DFT results

* Rb3Y2P3 (R-3m): revPBE atomic volume 44.3 Å³ per atom
* cubic GaN, +3% biaxial strain in the (001) plane: DFT-r2SCAN atomic volume 11.7 Å³ per atom; vs observed: unstrained GaN (P63mc): volume = 11.52 Å³/atom (diffraction)
* orthorhombic As2O3 (Pccn): PBE+D3(BJ) atomic volume 15.5 Å³ per atom; vs observed: As2O3 (P21/c): volume = 16.25 Å³/atom (100 K, diffraction)
* orthorhombic Ga2AlAs3 (Imm2), +1.6% uniaxial strain along [010]: GFN1-xTB (tight binding) atomic volume 23.4 Å³ per atom
* trigonal AuIn (P3m1): DFT-PBE atomic volume 23.2 Å³ per atom
* Si2CGe (Pm), at 4.5 GPa: SevenNet-0 (machine-learned potential) (remark: doubtful: it relaxed to a cell whose proportions differ from the given one's by over 8%) atomic volume 14.8 Å³ per atom
* trigonal Cd3Zn3S4Se2 (P3m1), -2% biaxial strain in the (0001) plane: Stillinger-Weber (force field) atomic volume 22.6 Å³ per atom
* monoclinic Nb3WPd4Si4 (Pm): MACE-MPA-0 (machine-learned potential) atomic volume 14.7 Å³ per atom
* B20 CoSi (P213): GFN1-xTB (tight binding) atomic volume 11.5 Å³ per atom
* trigonal Mg3Sb2 (P-3m1): LAK atomic volume 26.9 Å³ per atom; vs observed: volume = 26.18 Å³/atom (diffraction)
* orthorhombic NaGe3P3 (Pmc2_1), -3% biaxial strain in the (001) plane: DFT-PBE atomic volume 22.7 Å³ per atom; vs observed: unstrained NaGe3P3 (Pmc21): volume = 22.51 Å³/atom (93 K, diffraction)
* orthorhombic ordered Ge0.0625Si0.9375 (Amm2): DFT-PBEsol atomic volume 20.3 Å³ per atom
* Sc2PCl3 (P4/mmm), -1.5% uniaxial strain along [110]: DFT-PBEsol atomic volume 21.7 Å³ per atom
* MnZn3 (P63/mmc): CHGNet 0.3.0 (machine-learned potential) atomic volume 14.2 Å³ per atom; vs observed: MnZn3 (Pm-3m): volume = 14.38 Å³/atom (diffraction)
* monoclinic AlB3N4 (C2/m): vdW-DF2 atomic volume 10.9 Å³ per atom
* trigonal CaCdZnS3 (P3m1), -1% biaxial strain in the (0001) plane: vdW-DF-C09 atomic volume 24.6 Å³ per atom
* argutite (GeO2): DFT-PBEsol atomic volume 9.4 Å³ per atom; vs observed: volume = 9.21 Å³/atom (diffraction)
* monoclinic ordered Ta0.5Nb1.5CN (C2/m): DFT-PBE atomic volume 11.0 Å³ per atom
* orthorhombic CdHgBe3Se5 (Imm2), -1.2% uniaxial strain along [100]: DFT-PBE atomic volume 21.7 Å³ per atom
* orthorhombic PtAl4 (Ccce): DFT-PBE atomic volume 17.9 Å³ per atom
* 2H-CuAlO2 (P6_3/mmc): DFT (LDA) atomic volume 9.7 Å³ per atom; vs observed: volume = 9.99 Å³/atom (diffraction)
* Ga7AlP8 (P-4m2), -2.4% biaxial strain in the (001) plane: DFT-PBEsol atomic volume 19.6 Å³ per atom
* cubic Ba2ZrSnO6 (Fm-3m): DFT-PBEsol atomic volume 14.5 Å³ per atom
* VWN2Se2 (P4/mmm), -1.5% biaxial strain in the (001) plane: PBE+D3(BJ) atomic volume 13.7 Å³ per atom